DFT results

At the HSE level, substitutional phosphorus on the selenium site (P_{Se}) in tetragonal Cd2GeSe4 (I-4) (1/20 substitution) shows a unit cell dimension a of 5.746 Å, a cell length c of 11.63 Å, an average distance from the dopant site to its 3 nearest neighbors of 2.478 Å and a change in cell volume per atom of -0.007 %.
At the GGA-PBEsol level, substitutional zinc on the gallium site (Zn_{Ga}) in rhombohedral NiGaF6 (R-3) (1/4 substitution) shows a unit cell dimension a of 4.878 Å, a cell length c of 13.00 Å, an average distance from the dopant site to its 6 nearest neighbors of 1.995 Å and a change in cell volume per atom of -0.178 %.
At the r²SCAN level, tetragonal ZrInTe (I4/mmm) shows a unit cell dimension a of 4.053 Å, a cell length c of 17.68 Å, a calculated density of 7.631 g/cm3, an average nearest-neighbor distance of 2.980 Å and a minimum nearest-neighbour distance of 2.866 Å.
At the r²SCAN level, substitutional lead on the aluminum site (Pb_{Al}) (next to 6 Al, 3 Hf and 3 Nb) in trigonal Hf3NbAl2C2 (P3m1) (1/8 substitution) shows a unit cell dimension a of 3.224 Å, a cell length c of 14.35 Å, an average distance from the dopant site to its 12 nearest neighbors of 3.113 Å and a change in cell volume per atom of 1.100 %.
According to HSE, IrSbS (Pca21) has a unit cell dimension a of 6.042 Å, a cell parameter along the b axis of 6.032 Å, a cell length c of 6.041 Å, a calculated density of 10.44 g/cm3, an average nearest-neighbor distance of 2.441 Å and a minimum nearest-neighbour distance of 2.420 Å. When IrSbS (Pca21) is measured, a = 6.025, b = 6.025, c = 6.025 Å (diffraction, on the paper's own axes). When IrSbS (tolovkite, P213) is measured, the density is 10.5 g/cm³.
At the GGA-PBEsol level, Zn substituting for Al in CoNi3Al4 (Cmmm) (4.17% Zn) shows a unit cell dimension a of 5.692 Å, a cell parameter along the b axis of 11.48 Å, a cell length c of 2.843 Å, an average distance from the dopant site to its 8 nearest neighbors of 2.491 Å and a change in cell volume per atom of -0.093 %.
According to r²SCAN, Ta substituting for Mg in post-perovskite MgGeO3 (Cmcm) (1 in 6) has a unit cell dimension a of 3.168 Å, a cell parameter along the b axis of 9.771 Å, a cell length c of 7.020 Å, an average distance from the dopant site to its 8 nearest neighbors of 2.145 Å and a change in cell volume per atom of 16.20 %.
According to HSE, C substituting for P in CaPS3 (P21/c) (1 in 8) has a unit cell dimension a of 6.588 Å, a cell parameter along the b axis of 7.275 Å, a cell length c of 11.23 Å, an average distance from the dopant site to its 4 nearest neighbors of 1.815 Å and a change in cell volume per atom of -1.032 %.